* orthorhombic SnHfO4 in Cmmm: PET-MAD-S 1.6 (machine-learned potential) average volume per atom 12.3 Å³/atom
* cubic Ti8Ge7C in F-43m: DFT-PBEsol average volume per atom 21.4 Å³/atom
* 10H-ZnS in P63mc, P = 1.5 GPa: r²SCAN+D3(BJ)-ATM average volume per atom 19.0 Å³/atom; vs expt.: ZnS (10-layer polytype, P63mc) at ambient pressure: volume = 19.76 Å³/atom (diffraction)
* orthorhombic ThPd in Pnma, (001) in-plane biaxial strain of +1%: DFT-PBEsol average volume per atom 23.7 Å³/atom; vs expt.: unstrained ThPd (Pnma): volume = 24.25 Å³/atom (diffraction)
* Sn4ZrGe3 in P3m1: DFT (LDA) average volume per atom 29.6 Å³/atom
* wurtzite AlSb, -2.25% strain applied along the [0001] axis: revPBE+D3(BJ) average volume per atom 28.1 Å³/atom; vs expt.: unstrained AlSb (F-43m): volume = 28.86 Å³/atom (diffraction)
* monoclinic ordered WGe0.5Si1.5 in C2/m, +1% strain applied along the [100] axis: SevenNet-0 (machine-learned potential) average volume per atom 14.2 Å³/atom
* Mn7FeNi8 in Fmmm: DFT-PBE average volume per atom 12.3 Å³/atom
* SnGe in R-3m, +1.5% uniaxial strain along [11-20]: PET-MAD-S 1.6 (machine-learned potential) average volume per atom 29.2 Å³/atom
* trigonal AgCu2Al in P3m1, P = 7.5 GPa: DFT-PBEsol average volume per atom 12.9 Å³/atom
* CuPt-ordered In0.5Ga0.5Sb, -1.2% strain applied along the [0001] axis: SevenNet-0 (machine-learned potential) average volume per atom 33.1 Å³/atom
* cubic RbKRhF6 in F-43m, -0.75% strain applied along the [001] axis: SevenNet-l3i5 (machine-learned potential) average volume per atom 18.1 Å³/atom
* orthorhombic GeSiCSn in Pmm2: PBE+D3 average volume per atom 18.4 Å³/atom
* orthorhombic La5Fe4Ni2Zn11 in Cmmm: DFT-PBE average volume per atom 18.7 Å³/atom
* tetragonal FePt2Ni9 in P4/mmm: PET-OMat-S (machine-learned potential) average volume per atom 11.7 Å³/atom
* TiMoN2 in P3m1: PET-MAD-S 1.6 (machine-learned potential) average volume per atom 11.7 Å³/atom
* monoclinic Al3As3N8 in Pm: DFT-PBEsol average volume per atom 11.8 Å³/atom
* rock-salt InN: DFT-PBEsol average volume per atom 12.5 Å³/atom; vs expt.: InN (P63mc): volume = 15.39 Å³/atom (diffraction)
* monoclinic Fe2PtNi in P2/m: DFT-PBE average volume per atom 12.8 Å³/atom
* L12 LuGa3: DFT-r2SCAN average volume per atom 18.1 Å³/atom; vs expt.: volume = 18.11 Å³/atom (diffraction)
* trigonal AuNiPdSn in P3m1: DFT-PBEsol average volume per atom 17.7 Å³/atom
* 6H-CdI2 in P-3m1, (0001) in-plane biaxial strain of -1.5%: PET-OMAD-S+D3(BJ) (machine-learned potential) average volume per atom 31.8 Å³/atom; vs expt.: unstrained CdI2 (P3m1): volume = 35.47 Å³/atom (diffraction)
* tetragonal MnZn3 in P4/mmm, (100) in-plane biaxial strain of +1.5%: DFT-PBE average volume per atom 14.0 Å³/atom; vs expt.: unstrained MnZn3 (Pm-3m): volume = 14.38 Å³/atom (diffraction)
* triclinic ordered YGaAl0.5In0.5N3 in P1, (001) in-plane biaxial strain of -0.8%: PET-MAD-S 1.6+D3(BJ) (machine-learned potential) average volume per atom 13.5 Å³/atom